Calculations on Y2CuGeBi (space group P63/mmc) with DFT (r2SCAN) yield a volume per atom of 23.8 Å³ per atom.

With DFT (r2SCAN), we obtain for YB6C2 (space group Cmmm) a volume per atom of 9.9 Å³ per atom.

With DFT (PBE), we obtain for Zr3W2Ir3 (space group P63/mcm) a volume per atom of 18.1 Å³ per atom.

In experiments on O2 Rb1 Yb1 (R-3m), the volume is 16.15 Å³/atom (diffraction). With DFT (r2SCAN), we obtain for O2 Rb1 Yb1 (space group R3̄m) a volume per atom of 16.4 Å³ per atom.

With DFT (r2SCAN), we obtain for Co1 Na2 O3 (space group Cc) a volume per atom of 14.0 Å³ per atom.

With DFT (r2SCAN), we obtain for Cu1 Nb5 Ti4 (space group R3̄m) a volume per atom of 16.9 Å³ per atom.

With r2SCAN+U, we obtain for Co4Fe5Ge3O16 (space group Pm) a volume per atom of 10.5 Å³ per atom.

Calculations on monoclinic double perovskite Lu₂NiMnO₆ with DFT (PBE) yield a volume per atom of 10.7 Å³ per atom.

With r2SCAN+rVV10, we obtain for Nb1 Ta1 Te1 (space group P4/nmm) a volume per atom of 21.5 Å³ per atom.

With r2SCAN+rVV10, we obtain for Ag1 F6 Ni2 (space group P2₁/c) a volume per atom of 11.9 Å³ per atom.

With r2SCAN+U, we obtain for breathing pyrochlore LiInCr₄O₈ a volume per atom of 10.7 Å³ per atom.

Measurements on Li3BS3 (Pnma) find a volume of 18.05 Å³/atom (293 K, diffraction). With DFT (r2SCAN), we obtain for lithium orthothioborate (Li₃BS₃) (space group R3m) a volume per atom of 17.8 Å³ per atom.

With DFT (r2SCAN), we obtain for Co1 S2 Zn1 (space group P3m1) a volume per atom of 18.9 Å³ per atom.

Calculations on B1 I4 Tl1 (space group I4̄2m) with DFT (r2SCAN) yield a volume per atom of 40.6 Å³ per atom.

Calculations on LiAlAsCl7 (space group P63mc) with DFT (r2SCAN) yield a volume per atom of 29.2 Å³ per atom.

As measured, GeTe (Fm-3m) has a volume of 27.16 Å³/atom (diffraction). Calculations on alpha-germanium(II) telluride with DFT (PBEsol) yield a volume per atom of 26.2 Å³ per atom.

With DFT (PBE), we obtain for V5Mo3MnSn (space group Cm) a volume per atom of 14.5 Å³ per atom.

Calculations on Cd1 Mg1 S4 Si1 (space group I4̄) with HSEsol yield a volume per atom of 23.6 Å³ per atom.

Calculations on Ti4GaCN2 (space group P63/mmc) with DFT (r2SCAN) yield a volume per atom of 11.4 Å³ per atom.

With r2SCAN+rVV10, we obtain for Co1 K5 O2 Se1 (space group P4/mmm) a volume per atom of 26.7 Å³ per atom.

Calculations on Cu2 Na1 O4 Rb1 (space group Cmmm) with r2SCAN+rVV10 yield a volume per atom of 15.8 Å³ per atom.

Measurements on Y2BeO4 (Pnma) find a volume of 12.98 Å³/atom (diffraction). Calculations on Y2BeO4 (space group Pnma) with DFT (r2SCAN) yield a volume per atom of 13.0 Å³ per atom.

With DFT (r2SCAN), we obtain for Ag1 Cl6 Cs2 La1 (space group Fm3̄m) a volume per atom of 33.1 Å³ per atom.

With DFT (PBE), we obtain for Si3 Ta5 U1 (space group Fmmm) a volume per atom of 16.9 Å³ per atom.

With DFT (r2SCAN), we obtain for LiMg2AgC6 (space group P-1) a volume per atom of 15.3 Å³ per atom.

Measurements on ZrH (P42/mmc) find a volume of 13.01 Å³/atom (diffraction). With DFT (r2SCAN), we obtain for zirconium monohydride (ZrH) (space group Fm3̄m) (non-spin-polarized) a volume per atom of 13.1 Å³ per atom.

Calculations on Cl1 F3 Th1 (space group P6̄m2) with hybrid DFT (HSE06) yield a volume per atom of 17.6 Å³ per atom.

Calculations on Bi2 Mn2 Rb1 (space group I4/mmm) with DFT (r2SCAN) yield a volume per atom of 30.5 Å³ per atom.

With DFT (r2SCAN), we obtain for Ba1 Cs1 P1 (space group F4̄3m) a volume per atom of 41.9 Å³ per atom.

Experiment gives I (Cmce) a volume of 41.15 Å³/atom (100 K, diffraction). With rev-vdW-DF2, we obtain for I (space group Cmcm) a volume per atom of 41.2 Å³ per atom.

Calculations on Ga1 Nb1 Ni1 (space group Cmcm) with DFT (PBE) yield a volume per atom of 14.2 Å³ per atom.

With DFT (PBE), we obtain for Fe2 O7 V2 (space group C2/m) a volume per atom of 12.2 Å³ per atom.